[PET-MAD-S 1.6 (machine-learned potential)] intermetallic TiMoCu [P4/nmm, No. 129], (100) plane strained biaxially by +0.75%: volume = 14.6 Å³ per atom
[LDA] L12 PdNi3: volume = 11.2 Å³ per atom
[HSE06] intermetallic Pd7Hg [Fm-3m, No. 225]: volume = 15.5 Å³ per atom
[PBEsol] Mg2CdZnSe4 [P-4m2], -2% biaxial strain in the (110) plane: volume = 25.3 Å³ per atom
[r2SCAN] InGa5As6 (indium gallium arsenide) [R3, No. 146]: volume = 23.6 Å³ per atom
[HSE06] NiYSe (nickel yttrium selenide) [Amm2, No. 38]: volume = 17.9 Å³ per atom
[r²SCAN+D3(BJ)-ATM] Al2SeSCl2 [P-1, No. 2]: volume = 25.2 Å³ per atom
[EAM (force field)] intermetallic TaPt5 [Cmmm, No. 65]: volume = 15.5 Å³ per atom
[r2SCAN] MgIr2Sn2 [P-3m1], -0.75% biaxial strain in the (11-20) plane: volume = 18.7 Å³ per atom
[optB88-vdW] TiBr2 (titanium bromide) [R3m, No. 160]: volume = 23.3 Å³ per atom
[PET-MAD-S 1.6 (machine-learned potential)] Na2SrS2 (sodium strontium sulfide) [P-3m1, No. 164]: volume = 24.5 Å³ per atom
[r2SCAN] Ga2S2Se [Imm2, No. 44]: volume = 22.9 Å³ per atom
[r2SCAN] intermetallic NbVMn2 [Cmmm, No. 65]: volume = 12.9 Å³ per atom
[EAM (force field)] intermetallic PdAu [P-3m1, No. 164]: volume = 15.9 Å³ per atom
[LDA] intermetallic ScTi [Pmma, No. 51]: volume = 18.9 Å³ per atom
[vdW-DF-C09] L12-ordered NiPt3: volume = 14.0 Å³ per atom
[SevenNet-0 (machine-learned potential)] ScInW2N6 [Pm], -3% biaxial strain in the (100) plane: volume = 13.9 Å³ per atom
[PET-OMAD-S (machine-learned potential)] intermetallic YScAu2Ga2 [P-3m1, No. 164]: volume = 19.0 Å³ per atom
[GFN1-xTB (tight binding)] cubic BAs [F-43m, No. 216], (110) plane strained biaxially by +1%: volume = 13.3 Å³ per atom [experimental value: unstrained BAs (F-43m): volume 13.63 Å³/atom (diffraction)]
[MS-PBEl] BaCO3 [R32, No. 155]: volume = 17.6 Å³ per atom [experimental value: BaCO3 (Pnma): volume 15.23 Å³/atom (diffraction)]
[PBEsol] Sr2CuO2F2 [I4/mmm]: volume = 14.1 Å³ per atom
[r2SCAN] CSi3 [Cm, No. 8]: volume = 14.5 Å³ per atom
[HSE06] Hg3CdS3Te [R3m, No. 160]: volume = 28.1 Å³ per atom
[optB88-vdW] Ca2GeSiN4 [I-4, No. 82]: volume = 12.8 Å³ per atom